DFT results

At the DFT-r2SCAN level, Sc2ZnO4 (space group R3m) shows a calculated VBM–CBM gap of 3.22 eV.
According to BEEF-vdW, Ga3AlSeTeS4 (space group No. 8) (remark: doubtful: it includes the strain energy of another functional's geometry) has a formation energy of -0.68 eV per atom.
At the SevenNet-0 (machine-learned potential) level, Cs2NaTlF6 (space group No. 225) shows a min. optical phonon freq. at Γ (imag. as negative) of 64.35 cm⁻¹.
At the MACE-MPA-0 (machine-learned potential) level, BaSn2 (space group No. 194) shows an average volume per atom of 36.0 A^3/atom. When BaSn2 (P-3m1) is measured, the volume is 34.65 Å³/atom (293 K, diffraction).
According to DFT-r2SCAN, CaAgI2Br (space group No. 5) (remark: without LO-TO splitting) has a top zone-centre optical mode of 184 cm⁻¹.
At the rMS-RPBEl level, KRb2YI6 (space group No. 148) (remark: doubtful) shows a m_e* of 3.72 m0.
At the B3PW91 level, MnTiF6 (manganese(II) hexafluorotitanate) (space group No. 148) shows an average volume per atom of 15.9 A^3/atom.
According to DFT-HSE06, AgPb2Br5 (space group No. 15) (pressurized to 1.5 GPa) has a calculated VBM–CBM gap of 3.02 eV.
According to DFT-PBEsol, MgMoN2 (space group P63/mmc) (+3% biaxial strain in the (0001) plane) has a strain-induced change in total energy of 34.14 meV per atom and an average in-plane stress (tensile positive) of 18.61 GPa.
At the DFT-PBEsol level, AlPSSe3 (space group No. 1) shows a min. optical phonon freq. at Γ (imag. as negative) of 57.22 cm⁻¹, a relative permittivity ε_r (electronic contribution, averaged over directions) of 6.788 and a zero-frequency electronic refractive index (directional average) of 2.605.
At the MS2 level, Pb2SnF8 (space group No. 12) (remark: doubtful: it includes the strain energy of another functional's geometry) shows a formation energy of -2.45 eV per atom.
At the MEAM (force field) level, PdAl2 (space group No. 225) (biaxial ε_∥ = +3.6%, (001) plane) shows a min. optical phonon freq. at Γ (imag. as negative) of 193.4 cm⁻¹.
According to HSE12, NaAlSnTeSe3 (space group P1) (at 2 GPa) has a calculated direct gap E_g,dir of 3.135 eV.
At the revTPSS level, Heusler HfCo2Ga (ε_[111] = -2%, uniaxial) shows a mean density of states in a window of roughly ±0.2 eV centred on E_F of 0.349 states/eV per atom, an average Fermi velocity of 3.946 10⁵ m/s, a spin polarisation of the electronic states near the Fermi level of 91.94 % and a largest local magnetic moment (spin contribution) of 0.609 Bohr magnetons.
According to DFT-HSE06, NbTiMo4 (space group No. 35) has a formation energy of -0.04 eV per atom.
At the DFT-PBEsol level, TiSiO4 (space group I-4) (+3% biaxial strain in the (001) plane) shows a strain-induced change in total energy of 9.642 meV per atom and an average in-plane stress (tensile positive) of 2.585 GPa.